With r2SCAN, of the electrons alone, at long wavelengths, we obtain for La<sub>2</sub>Ba<sub>2</sub>N<sub>3</sub>Br (space group R-3m, #166) a Δn of 0.189 and a refraction index of 2.664.
Calculations on RaPb2F6 (space group I4/mmm) with r2SCAN, of the electrons alone yield a Δn of 0.016 and a refraction index of 1.694.
Calculations on TlAuCl4 (space group C2/c) with r2SCAN, of the electrons alone, at long wavelengths yield a Δn of 0.418 and a refraction index of 2.038.
Calculations on RbTaOCl4 (space group C2) with r2SCAN, of the electrons alone, at long wavelengths yield a Δn of 0.058 and a refraction index of 1.836.
Calculations on the radium strontium fluoride Ra<sub>2</sub>SrF<sub>6</sub> (space group P-62m, #189) with HSE06, of the electrons alone, at long wavelengths yield a Δn of 0.002 and a refraction index of 1.550.
Calculations on lithium tetrafluoroaluminate (LiAlF<sub>4</sub>) (space group P2<sub>1</sub>/c, #14) with r2SCAN, of the electrons alone yield a Δn of 0.010 and a refraction index of 1.405.
Calculations on KClF (space group I4/mmm, #139) with HSE06, of the electrons alone, at long wavelengths yield a Δn of 0.300 and a refraction index of 1.503.
Calculations on AlCd2Cl5 (space group I222) with r2SCAN, of the electrons alone yield a Δn of 0.323 and a refraction index of 1.780.
With r2SCAN, of the electrons alone, at long wavelengths, we obtain for Ba2ZrTiS6 (space group I4/m) a Δn of 0.050 and a refraction index of 3.386.
With r2SCAN, of the electrons alone, at long wavelengths, we obtain for ferruccite (NaBF4) (space group Cmcm) a Δn of 0.007 and a refraction index of 1.331. Experimentally, it has a refractive index of 1.3068 (at 589 nm, greatest principal value, optical mineralogy).
Calculations on Cs2TiN2 (space group Ibam) with r2SCAN, of the electrons alone, at long wavelengths yield a Δn of 0.465 and a refraction index of 2.218.
With r2SCAN, of the electrons alone, at long wavelengths, we obtain for elpasolite cesium sodium scandium chloride a Δn of 0.000 and a refraction index of 1.690.
Calculations on kesterite Cu2ZnGeS4 (space group I-4) with r2SCAN, of the electrons alone, at long wavelengths yield a Δn of 0.010 and a refraction index of 2.861. As measured, it has a refractive index of 2.65 (at 886 nm, variable-angle spectroscopic ellipsometry).
Calculations on TiSiS<sub>4</sub> (space group C2/m, #12) with r2SCAN, of the electrons alone, at long wavelengths yield a Δn of 0.835 and a refraction index of 2.800.
With r2SCAN, of the electrons alone, at long wavelengths, we obtain for Zn<sub>2</sub>TlSbTe<sub>4</sub> (space group P-3m1, #164) a Δn of 0.257 and a refraction index of 3.688.
With r2SCAN, of the electrons alone, at long wavelengths, we obtain for the sodium lithium antimonide NaLi<sub>2</sub>Sb (space group Fm-3m, #225) a Δn of 0.000 and a refraction index of 2.780.
Calculations on HgSbAsS<sub>4</sub> (space group P1, #1) with r2SCAN, of the electrons alone yield a Δn of 0.241 and a refraction index of 2.810.
With r2SCAN, of the electrons alone, at long wavelengths, we obtain for PbCl2-type barium bromide chloride (space group Pnma, #62) a Δn of 0.006 and a refraction index of 1.826.
With r2SCAN, of the electrons alone, at long wavelengths, we obtain for Na2BiCuCl6 (space group R3) a Δn of 0.118 and a refraction index of 1.846.
Calculations on the platinum zirconium selenide PtZrSe<sub>4</sub> (space group P2/c, #13) with r2SCAN, of the electrons alone, at long wavelengths yield a Δn of 1.247 and a refraction index of 3.610.
Calculations on the thallium cadmium selenide Tl<sub>2</sub>CdSe<sub>2</sub> (space group I-42d, #122) with r2SCAN, of the electrons alone, at long wavelengths yield a Δn of 0.063 and a refraction index of 3.225.
Calculations on the barium lead iodide Ba<sub>2</sub>PbI<sub>6</sub> (space group Immm, #71) with r2SCAN, of the electrons alone yield a Δn of 0.028 and a refraction index of 2.113.
Calculations on CuAgSb<sub>2</sub>S<sub>4</sub> (space group Pmn2<sub>1</sub>, #31) with r2SCAN, of the electrons alone, at long wavelengths yield a Δn of 0.268 and a refraction index of 3.331.
With r2SCAN, of the electrons alone, at long wavelengths, we obtain for magnesium thiocyanate (Mg(SCN)<sub>2</sub>) (space group C2/m, #12) a Δn of 0.424 and a refraction index of 1.785.